Formula	Space group	System	Method	Volume [A^3/atom]	experiment
RuCoNi₂Si₈	R-3m	under 9 GPa pressure	GFN1-xTB (tight binding)	14.0	-
C₄H₉NO₂Se	P-1	+0.5% axial strain in the [010] direction	r2SCAN+D3(BJ)	8.9	-
NbCo₂	P6₃/mmc	(10-10) in-plane biaxial strain of -1.5%	PET-OMat-S (machine-learned potential)	12.4	unstrained NbCo2 (Fd-3m): volume = 12.95 Å³/atom (diffraction)
Li₂ThBi₂	P-3m1	under 3 GPa pressure	PBEsol	25.8	-
Zr₄TiTaN₆	Amm2	(100) in-plane biaxial strain of -1%	r2SCAN	11.2	-
Sr₃Zn₂P₄	C2/m	-	LDA	21.5	-
Ba₂TbSbO₆	Fm-3m	-	SevenNet-l3i5 (machine-learned potential)	15.6	volume = 15.09 Å³/atom (diffraction)
NbSe2	P63/mmc	+3% uniaxial strain along [1-100]	GFN1-xTB (tight binding)	17.6	unstrained NbSe2 (P-6m2): volume = 22.24 Å³/atom (diffraction)